crystal; symmetry; functional; result; measured
BaGeMoO₆; P312, #149; r2SCAN meta-GGA; "first-order pressure coefficient of the electronic gap -3.9 meV/GPa; calculated change in band gap per unit volumetric strain 0.36 eV; calculated direct band gap deformation potential ∂E_g,dir/∂ln V 0.36 eV; bulk modulus B 92.7 GPa"; -
SrRhIrP₂ (strontium rhodium iridium phosphide); P3₂21, #154; r2SCAN meta-GGA; "first-order pressure coefficient of the electronic gap 10.4 meV/GPa; calculated change in band gap per unit volumetric strain -1.42 eV; calculated direct band gap deformation potential ∂E_g,dir/∂ln V -1.23 eV; bulk modulus B 136 GPa"; -
C6H16BrN; P21; r2SCAN+rVV10; "first-order pressure coefficient of the electronic gap 283 meV/GPa; calculated change in band gap per unit volumetric strain -3.17 eV; calculated direct band gap deformation potential ∂E_g,dir/∂ln V -3.48 eV; bulk modulus B 11.2 GPa"; -
PdCoTeO₆; P3̄1c, #163; r2SCAN+U; "first-order pressure coefficient of the electronic gap -4.5 meV/GPa; calculated change in band gap per unit volumetric strain 0.62 eV; calculated direct band gap deformation potential ∂E_g,dir/∂ln V 0.34 eV; normalized volume derivative of the magnetic moment, (V/M)(dM/dV) 0.02; bulk modulus B 137 GPa"; -
CrN2; P-6m2; r2SCAN meta-GGA; "first-order pressure coefficient of the electronic gap 4.1 meV/GPa; calculated change in band gap per unit volumetric strain -1.36 eV; calculated direct band gap deformation potential ∂E_g,dir/∂ln V -2.10 eV; bulk modulus B 328 GPa"; CrN2 (P63/mmc): bulk modulus 286 GPa (in situ high-pressure X-ray diffraction)
zinc selenide; P4₂/mnm, #136; r2SCAN meta-GGA; "first-order pressure coefficient of the electronic gap 66.3 meV/GPa; calculated change in band gap per unit volumetric strain -3.91 eV; calculated direct band gap deformation potential ∂E_g,dir/∂ln V -3.91 eV; bulk modulus B 58.9 GPa"; ZnSe (F-43m): pressure slope of the gap 71.7 meV/GPa (direct gap, linear coefficient of quadratic fit), bulk modulus 62.4 GPa
Ba4AgAuO6; Cmcm; r2SCAN meta-GGA; "first-order pressure coefficient of the electronic gap -18.0 meV/GPa; calculated change in band gap per unit volumetric strain 1.36 eV; calculated direct band gap deformation potential ∂E_g,dir/∂ln V 1.28 eV; bulk modulus B 75.4 GPa"; -
Ca₂CuZn₂As₃ (calcium copper zinc arsenide); P6₃/mmc, #194; r2SCAN meta-GGA; "first-order pressure coefficient of the electronic gap 27.6 meV/GPa; calculated change in band gap per unit volumetric strain -1.83 eV; calculated direct band gap deformation potential ∂E_g,dir/∂ln V -1.83 eV; bulk modulus B 66.4 GPa"; -
PTeS₃; P2₁/c, #14; r2SCAN+rVV10; "first-order pressure coefficient of the electronic gap -295 meV/GPa; calculated change in band gap per unit volumetric strain 3.41 eV; calculated direct band gap deformation potential ∂E_g,dir/∂ln V 1.90 eV; bulk modulus B 11.5 GPa"; -
ZnPdF₄ (zinc palladium fluoride); I4̄, #82; r2SCAN meta-GGA; "first-order pressure coefficient of the electronic gap -122 meV/GPa; calculated change in band gap per unit volumetric strain 3.16 eV; calculated direct band gap deformation potential ∂E_g,dir/∂ln V 3.23 eV; bulk modulus B 25.8 GPa"; -
CuPdO2; Pmna; r2SCAN meta-GGA; "first-order pressure coefficient of the electronic gap 6.8 meV/GPa; calculated change in band gap per unit volumetric strain -1.12 eV; calculated direct band gap deformation potential ∂E_g,dir/∂ln V -1.43 eV; normalized volume derivative of the magnetic moment, (V/M)(dM/dV) 0.12; bulk modulus B 166 GPa"; -
PbBaTeO₆; P312, #149; r2SCAN meta-GGA; "first-order pressure coefficient of the electronic gap 46.2 meV/GPa; calculated change in band gap per unit volumetric strain -3.54 eV; calculated direct band gap deformation potential ∂E_g,dir/∂ln V -3.42 eV; bulk modulus B 76.6 GPa"; -
M-gadolinium tantalate; -; r2SCAN meta-GGA; "first-order pressure coefficient of the electronic gap 5.0 meV/GPa; calculated change in band gap per unit volumetric strain -0.78 eV; normalized volume derivative of the magnetic moment, (V/M)(dM/dV) 0.02; bulk modulus B 156 GPa"; -
CaBi2Al2O7; R32; r2SCAN meta-GGA; "first-order pressure coefficient of the electronic gap -29.7 meV/GPa; calculated change in band gap per unit volumetric strain 1.91 eV; calculated direct band gap deformation potential ∂E_g,dir/∂ln V 1.92 eV; bulk modulus B 64.4 GPa"; -
lead metavanadate; Pnma, #62; r2SCAN meta-GGA; "first-order pressure coefficient of the electronic gap -63.1 meV/GPa; calculated change in band gap per unit volumetric strain 4.69 eV; calculated direct band gap deformation potential ∂E_g,dir/∂ln V 5.22 eV; bulk modulus B 74.4 GPa"; bulk modulus 86.1 GPa (synchrotron powder X-ray diffraction under pressure in neon)
C₁₆H₁₀N₄; P1̄, #2; r2SCAN+rVV10; "first-order pressure coefficient of the electronic gap -86.5 meV/GPa; calculated change in band gap per unit volumetric strain 1.01 eV; calculated direct band gap deformation potential ∂E_g,dir/∂ln V 1.01 eV; bulk modulus B 11.6 GPa"; -
AgGaSe2; P-4m2; r2SCAN+rVV10; "first-order pressure coefficient of the electronic gap 49.0 meV/GPa; calculated change in band gap per unit volumetric strain -2.98 eV; calculated direct band gap deformation potential ∂E_g,dir/∂ln V -2.98 eV; bulk modulus B 60.9 GPa"; AgGaSe2 (chalcopyrite, I-42d): pressure slope of the gap 53 meV/GPa (300 K), bulk modulus 65 GPa
La₂CuScS₅ (lanthanum copper scandium sulfide); Pnma, #62; r2SCAN meta-GGA; "first-order pressure coefficient of the electronic gap -17.5 meV/GPa; calculated change in band gap per unit volumetric strain 1.44 eV; calculated direct band gap deformation potential ∂E_g,dir/∂ln V 1.44 eV; bulk modulus B 82.3 GPa"; -
Ba7SiO4(BO3)3Br; P63mc; r2SCAN meta-GGA; "first-order pressure coefficient of the electronic gap 37.7 meV/GPa; calculated change in band gap per unit volumetric strain -2.64 eV; calculated direct band gap deformation potential ∂E_g,dir/∂ln V -2.64 eV; bulk modulus B 70.0 GPa"; -
germanium disulfide; P4₂/nmc, #137; r2SCAN+rVV10; "first-order pressure coefficient of the electronic gap 42.7 meV/GPa; calculated change in band gap per unit volumetric strain -1.09 eV; calculated direct band gap deformation potential ∂E_g,dir/∂ln V 0.08 eV; bulk modulus B 25.6 GPa"; GeS2 (amorphous): bulk modulus 13.5 GPa
Ba₂Al₂S₅ (barium aluminum sulfide); C2/c, #15; r2SCAN+rVV10; "first-order pressure coefficient of the electronic gap -40.7 meV/GPa; calculated change in band gap per unit volumetric strain 1.59 eV; calculated direct band gap deformation potential ∂E_g,dir/∂ln V 1.44 eV; bulk modulus B 39.0 GPa"; -
Sr₂CaO₃ (strontium calcium oxide); P3̄m1, #164; r2SCAN meta-GGA; "first-order pressure coefficient of the electronic gap -5.1 meV/GPa; calculated change in band gap per unit volumetric strain 0.51 eV; calculated direct band gap deformation potential ∂E_g,dir/∂ln V 1.03 eV; bulk modulus B 99.9 GPa"; -
Nb₂Pd₃Se₈ (niobium palladium selenide); Pbam, #55; r2SCAN meta-GGA; "first-order pressure coefficient of the electronic gap -60.4 meV/GPa; calculated change in band gap per unit volumetric strain 1.31 eV; calculated direct band gap deformation potential ∂E_g,dir/∂ln V 1.16 eV; bulk modulus B 21.8 GPa"; -
MgFeTiP₃O₁₂; R3c, #161; r2SCAN+U; "first-order pressure coefficient of the electronic gap 27.5 meV/GPa; calculated change in band gap per unit volumetric strain -3.74 eV; calculated direct band gap deformation potential ∂E_g,dir/∂ln V -3.74 eV; normalized volume derivative of the magnetic moment, (V/M)(dM/dV) 0.02; bulk modulus B 136 GPa"; -